In experiments on CdI6Tl4 (P4/mnc), the volume is 37.20 Å³/atom (293 K, diffraction). AM05 gives CdI₆Tl₄ in P4/mnc, No. 128 a volume of 38 Å³ per atom.